Calculated properties

Within DFT-PBEsol, Ga1 In3 P2 Sb2 (R3m, no. 160) (biaxially strained by +3.6% in the (0001) plane) (remark: without LO-TO splitting) is found to have a top zone-centre optical mode of 326 cm^-1. beta-SeO2 was studied in rVV10 (remark: without LO-TO splitting), where its top zone-centre optical mode equals 856 cm^-1. CsGeSbI6 (P312) (at 4 GPa) was studied in MACE-MPA-0 (machine-learned potential) (remark: without LO-TO splitting), where its top zone-centre optical mode equals 182 cm^-1. Within DFT-PBEsol, La1 Pd2 Sc1 (P4/mmm, no. 123) (remark: without LO-TO splitting) is found to have a top zone-centre optical mode of 215 cm^-1. Within DFT-r2SCAN, TiO2(B) (uniaxially strained by +0.5% along [010]) (remark: without LO-TO splitting) is found to have a top zone-centre optical mode of 850 cm^-1. When TiO2 (C2/m) is measured, the highest zone-centre phonon is 857 cm⁻¹ (nanostructure, Raman spectroscopy). Al3 Fe1 Y1 Zr1 (R3m, no. 160) was studied in DFT-r2SCAN (remark: without LO-TO splitting), where its top zone-centre optical mode equals 416 cm^-1. La1 Mo2 N6 Y1 (Pm, no. 6) (uniaxially strained by -2.4% along [001]) was studied in DFT-r2SCAN (remark: without LO-TO splitting), where its top zone-centre optical mode equals 947 cm^-1. Pt1 Se1 Sr2 (R-3m, no. 166) was studied in DFT-r2SCAN (remark: without LO-TO splitting), where its top zone-centre optical mode equals 165 cm^-1. Within DFT-HSE06, As1 Cu2 (P4/nmm, no. 129) (remark: without LO-TO splitting) is found to have a top zone-centre optical mode of 220 cm^-1. Within DFT-PBEsol, H1 Na1 Sn1 (P2_1/m, no. 11) (remark: without LO-TO splitting) is found to have a top zone-centre optical mode of 1377 cm^-1. Within HISS, Ca1 O2 (Immm, no. 71) (remark: without LO-TO splitting) is found to have a top zone-centre optical mode of 1024 cm^-1. beta-Ga2O3 (C2/m, no. 12) (biaxially strained by -4.5% in the (001) plane) was studied in DFT-r2SCAN (remark: without LO-TO splitting), where its top zone-centre optical mode equals 778 cm^-1. When unstrained Ga2O3 (β, C2/m) is measured, the highest zone-centre phonon is 763 cm⁻¹ (298 K, Ag(10), highest Raman-active mode). As1 In1 O4 (I4_1/a, no. 88) was studied in DFT-r2SCAN (remark: without LO-TO splitting), where its top zone-centre optical mode equals 812 cm^-1. Within DFT-HSE06, Hf1 Ni1 Pt1 Zn1 (F-43m, no. 216) (biaxially strained by +2% in the (111) plane) (remark: without LO-TO splitting) is found to have a top zone-centre optical mode of 180 cm^-1. Within DFT-HSE06, F2 S2 Sr2 Zn1 (P-4m2, no. 115) (remark: without LO-TO splitting) is found to have a top zone-centre optical mode of 346 cm^-1. MgCd2Se3 (Cmc21) (-1% biaxial strain in the (001) plane) was studied in DFT-PBEsol (remark: without LO-TO splitting), where its top zone-centre optical mode equals 281 cm^-1. Ga1 Pt2 Y3 (P4/mmm, no. 123) was studied in HSE12s (remark: without LO-TO splitting), where its top zone-centre optical mode equals 199 cm^-1. Within r2SCAN+D3(BJ), F3 P1 (Ama2, no. 40) (under 0.5 GPa) (remark: without LO-TO splitting) is found to have a top zone-centre optical mode of 844 cm^-1. MgZn3Se3Te (P3m1) was studied in PET-MAD-S 1.6 (machine-learned potential) (remark: without LO-TO splitting), where its top zone-centre optical mode equals 314 cm^-1. Within DFT-r2SCAN, As1 Cd1 P1 Si1 (I2_12_12_1, no. 24) (remark: without LO-TO splitting) is found to have a top zone-centre optical mode of 461 cm^-1. Within DFT-PBEsol, Cu1 Mo3 (P2/m, no. 10) (constrained to the Mo3Ag lattice) (remark: without LO-TO splitting) is found to have a top zone-centre optical mode of 202 cm^-1. Within BEEF-vdW, Li1 Na1 S2 (P-6m2, no. 187) (remark: without LO-TO splitting) is found to have a top zone-centre optical mode of 397 cm^-1. Ag3AuAl4 (P4/mmm) was studied in PET-OMat-S (machine-learned potential) (remark: without LO-TO splitting), where its top zone-centre optical mode equals 311 cm^-1. Bi1 Ca4 I1 Se2 (I4/mmm, no. 139) was studied in PET-OMat-S (machine-learned potential) (remark: without LO-TO splitting), where its top zone-centre optical mode equals 201 cm^-1.